hexagonal TaWTe4 (space group P-6m2, #187) by rev-vdW-DF2 → cell volume per atom 26.2 A^3/atom
orthorhombic ordered W0.5Mo0.5 (space group Cmmm, #65), (010) in-plane biaxial strain of +1.5% by PBE → cell volume per atom 16.2 A^3/atom
PbTe (space group Fm-3m), at 4 GPa by r2SCAN → cell volume per atom 32.2 A^3/atom [expt.: PbTe (Fm-3m) at ambient pressure: volume 33.61 Å³/atom (298 K, diffraction)]
tetragonal ordered TiGe0.5Si0.5 (space group P4/mmm, #123) by PBE → cell volume per atom 15.3 A^3/atom
kyanite (Al2SiO5) (space group P-1, #2), uniaxially strained by +1.5% along [001] by PBEsol → cell volume per atom 9.3 A^3/atom [expt.: unstrained Al2SiO5 (P-1): volume 9.17 Å³/atom (diffraction)]
rhombohedral ordered CoGe0.25Si0.75 (space group R3, #146), uniaxially strained by +1% along [0001] by LDA → cell volume per atom 10.8 A^3/atom
RbNaO8Cl2 (space group R3m) by MACE-MPA-0+D3(BJ) (machine-learned potential) → cell volume per atom 17.1 A^3/atom
cubic Mg4VN4 (space group P-43m, #215), AFM stacking of FM (111) layers by PBEsol → cell volume per atom 12.1 A^3/atom
hexagonal MgAl (space group P-6m2, #187) by MEAM (force field) → cell volume per atom 19.9 A^3/atom
tetragonal SiAl7 (space group P4/mmm, #123) by optB86b-vdW → cell volume per atom 16.2 A^3/atom
cubic Ge2AlTaO6 (space group Fm-3m, #225) by PBEsol → cell volume per atom 11.2 A^3/atom
cubic caesium iodide by LDA → cell volume per atom 42.9 A^3/atom [expt.: volume 47.62 Å³/atom (diffraction)]
rhombohedral gallium mononitride (space group R-3m, #166) by WC → cell volume per atom 12.1 A^3/atom [expt.: GaN (P63mc): volume 11.52 Å³/atom (diffraction)]
monoclinic YAlSc8Ga2N12 (space group C2/m, #12) by PET-OMat-S (machine-learned potential) → cell volume per atom 11.3 A^3/atom
dhcp Pd (space group P63/mmc) by PBEsol → cell volume per atom 14.6 A^3/atom [expt.: Pd (Fm-3m): volume 14.71 Å³/atom (diffraction)]
orthorhombic ordered IrGe0.5Si0.5 (space group Pmn21, #31) by PBE → cell volume per atom 15.2 A^3/atom
hexagonal Sc12MnCoTe4 (space group P-62m, #189), at 2 gigapascals by PBEsol → cell volume per atom 20.4 A^3/atom
orthorhombic nickel monosilicide (space group Pmmn, #59), uniaxially strained by +2.4% along [010] by MACE-MPA-0 (machine-learned potential) (remark: doubtful: it relaxed to a cell whose proportions differ from the given one's by over 8%) → cell volume per atom 11.6 A^3/atom [expt.: unstrained NiSi (Pnma): volume 12.09 Å³/atom (diffraction)]
In4Ga2P3Sb3 (space group Cm), -1.6% biaxial strain in the (001) plane by LAK → cell volume per atom 28.9 A^3/atom
W4Ag3 (space group Fmm2), -1.5% uniaxial strain along [001] by r2SCAN → cell volume per atom 16.3 A^3/atom
MgZn4O5 (space group I-4m2), -2.25% uniaxial strain along [001] by r2SCAN → cell volume per atom 11.8 A^3/atom
NaCl-type lithium hydride, (001) in-plane biaxial strain of -2% by PET-OMAD-S (machine-learned potential) → cell volume per atom 7.5 A^3/atom [expt.: unstrained LiH (Fm-3m): volume 8.16 Å³/atom (diffraction)]
tetragonal Mn6InZnN2 (space group P4/mmm, #123) by SevenNet-0 (machine-learned potential) → cell volume per atom 11.6 A^3/atom
cuprite (red copper oxide) by MACE-MPA-0 (machine-learned potential) → cell volume per atom 13.2 A^3/atom [expt.: volume 12.96 Å³/atom (diffraction)]
trigonal PdNiGe (space group P3m1, #156), (0001) in-plane biaxial strain of -0.8% by PBE → cell volume per atom 14.3 A^3/atom
NbV2O6 (space group P-3m1) by MACE-MPA-0 (machine-learned potential) → cell volume per atom 10.0 A^3/atom
WMoO4 (space group P21/c) by PET-MAD-S 1.6 (machine-learned potential) → cell volume per atom 11.0 A^3/atom
trigonal W2HfS6 (space group P3m1, #156) by LDA → cell volume per atom 17.7 A^3/atom
hexagonal TaInSe2 (space group P-6m2, #187) by PW91 → cell volume per atom 25.0 A^3/atom
Zr3N4 (space group I-43d) by MACE-MPA-0 (machine-learned potential) → cell volume per atom 16.4 A^3/atom
tetragonal PbAl2ZrO6 (space group P4/mmm, #123) by PBE → cell volume per atom 10.4 A^3/atom
hexagonal Pt6GeSi2 (space group P-6, #174), (0001) in-plane biaxial strain of +1.5% by PET-OMat-S (machine-learned potential) → cell volume per atom 15.3 A^3/atom